Simulation summary

compound, symmetry, case, method, remark, result, lab value
barium copper tungsten oxide Ba₂CuWO₆, I4/mmm, "substitutional N on the O site (5-fold site), 1 in 24", DFT-HSE06, "doubtful: the moment doesn't fit the electron count, so bands are partly filled on this k-mesh", computed largest energy gap near the Fermi level 1.996 eV; computed energy separation between the highest filled and lowest empty states 0.000 eV; net spin magnetic moment per cell 4.5 μ_B; largest on-site spin moment 0.837 μ_B, -
barium strontium indium arsenide Ba₂SrIn₂As₄, P1̄, "neutral Sr vacancy defect, 36-atom cell", DFT-r2SCAN, -, computed largest energy gap near the Fermi level 0.606 eV; computed energy separation between the highest filled and lowest empty states 0.000 eV, -
copper chromium sulfide CuCrS₂, R3m, -, DFT-r2SCAN, -, computed largest energy gap near the Fermi level 0.576 eV; computed energy separation between the highest filled and lowest empty states 0.576 eV, "CuCrS2 (R3m): band gap = 0.83 eV (nanostructure, UV-vis-NIR absorption)"
NaCrSe2, P-3m1, -, DFT-r2SCAN, -, computed largest energy gap near the Fermi level 1.062 eV; computed energy separation between the highest filled and lowest empty states 1.062 eV, -